{"compound": "Pb5S3Se2", "space_group": "C2/m", "system": "neutral S vacancy (site 1 of 2), 30-atom cell", "method": "HSE06@PBE", "calculated largest spacing between adjacent energy levels near the Fermi level [eV]": 0.514, "calculated E_gap (HOMO-LUMO) [eV]": 0.514}
{"compound": "HfSnSe4", "space_group": "P-3m1", "method": "WC", "calculated largest spacing between adjacent energy levels near the Fermi level [eV]": 0.420, "calculated E_gap (HOMO-LUMO) [eV]": 0.420}
{"compound": "monoclinic ordered HfSnS3.5Se0.5", "space_group": "Cm", "method": "DFT-HSE06", "calculated largest spacing between adjacent energy levels near the Fermi level [eV]": 1.017, "calculated E_gap (HOMO-LUMO) [eV]": 1.017}
{"compound": "AgInS2", "space_group": "Fdd2", "system": "under -1% of biaxial strain in the (110) plane", "method": "AM05", "calculated largest spacing between adjacent energy levels near the Fermi level [eV]": 0.369, "calculated E_gap (HOMO-LUMO) [eV]": 0.369, "measured": "unstrained AgInS2 (I-42d): band gap = 1.87 eV (300 K)"}
{"compound": "beta-gallium nitride", "system": "point defect Pb_Ga, 1-in-16 replacement", "method": "RPBE+D3", "remark": "doubtful: the moment doesn't fit the electron count, so bands are partly filled on this k-mesh", "calculated largest spacing between adjacent energy levels near the Fermi level [eV]": 0.969, "calculated E_gap (HOMO-LUMO) [eV]": 0.000, "measured": "undoped GaN (zincblende, F-43m): band gap = 3.3 eV (low temperature)"}
{"compound": "trigonal ordered WSe1.5Te0.5", "space_group": "P3m1", "system": "point defect V_Se[0] (site 3 of 3), simulation box of 24 atoms", "method": "rev-vdW-DF2", "calculated largest spacing between adjacent energy levels near the Fermi level [eV]": 0.519, "calculated E_gap (HOMO-LUMO) [eV]": 0.519}
{"compound": "monoclinic CaPbF4", "space_group": "P21/m", "system": "point defect O_F (site 1 of 4), 12.5% O-doped", "method": "DFT-PBEsol", "calculated largest spacing between adjacent energy levels near the Fermi level [eV]": 3.084, "calculated E_gap (HOMO-LUMO) [eV]": 0.000}
{"compound": "monoclinic ordered Si2.5Ge0.5N4", "space_group": "Pm", "system": "point defect C_N (site 8 of 8), 12.5% C-doped", "method": "SCAN", "calculated largest spacing between adjacent energy levels near the Fermi level [eV]": 2.326, "calculated E_gap (HOMO-LUMO) [eV]": 0.792}
{"compound": "trigonal SrMg2FeH8", "space_group": "P-3m1", "method": "DFT (LDA)", "calculated largest spacing between adjacent energy levels near the Fermi level [eV]": 1.452, "calculated E_gap (HOMO-LUMO) [eV]": 1.452}
{"compound": "demicheleite-(Br) (BiSBr)", "space_group": "Pnma", "system": "neutral S-on-Br antisite, 24-atom cell", "method": "HSE06@PBE", "calculated largest spacing between adjacent energy levels near the Fermi level [eV]": 1.356, "calculated E_gap (HOMO-LUMO) [eV]": 1.104, "total spin moment ms of the cell [Bohr magnetons]": 1, "maximum site-projected spin moment [Bohr magnetons]": 0.376, "measured": "undoped BiSBr (SbSI type, Pnma): band gap = 1.88 eV"}
{"compound": "4H-SiC", "space_group": "P63mc", "method": "DFT-HSE06", "calculated largest spacing between adjacent energy levels near the Fermi level [eV]": 3.188, "calculated E_gap (HOMO-LUMO) [eV]": 3.188, "measured": "band gap = 3.1 eV (4H, 298 K)"}
{"compound": "monoclinic ordered Si0.5Ge0.5", "space_group": "Cm", "method": "mBJ", "calculated largest spacing between adjacent energy levels near the Fermi level [eV]": 1.144, "calculated E_gap (HOMO-LUMO) [eV]": 1.144, "measured": "Si0.5Ge0.5 (alloy, amorphous): optical gap = 1.45 eV (film, hydrogenated a-Si,Ge:H, about 50 at.% Ge, glow discharge, Tauc plot)"}